DFT results

tetragonal lead cadmium telluride Pb3CdTe4 [P4/mmm] / GFN1-xTB (tight binding) / volume 30 Å³ per atom
cubic Ba2BiTaO6 [Fm-3m], +2% uniaxial strain along [001], other dimensions held / PBEsol / calculated direct band gap 2.593 eV [experiment: Ba2BiTaO6 (R-3): band gap = 3.2 eV (film, 40 nm, optical absorption)]
tetragonal sodium gallium hydride [P42/nmc] / AM05 / direction-averaged hole mass mh (harmonic mean) 0.901 m₀
monoclinic hafnium tungsten titanium oxide HfWTi2O8 [Pm], ε_[100] = -4.5%, uniaxial / r2SCAN / maximum distance from W to its first-shell neighbors 2.037 angstrom / mean lateral strain ε_lat 1.656 %
orthorhombic Ge1 Sc2 Se2 Te2 [Imm2] / r2SCAN / direction-averaged hole mass mh (harmonic mean) 0.157 m₀
B1 hafnium nitride, ε_[001] = -2%, uniaxial / PBE (remark: doubtful) / total energy per atom referenced to zero strain 8.915 meV/atom
orthorhombic barium titanium tin oxide Ba2TiSnO6 [Pmm2], (100) in-plane biaxial strain of +1.2% / MACE-MPA-0 (machine-learned potential) / total energy per atom referenced to zero strain 2.775 meV/atom / average in-plane stress (σxx + σyy)/2 (tensile > 0) 2.562 GPa
monoclinic tin hafnium ruthenium oxide Sn2HfRuO6 [C2/m] / MACE-MPA-0 (machine-learned potential) / compression modulus 174 GPa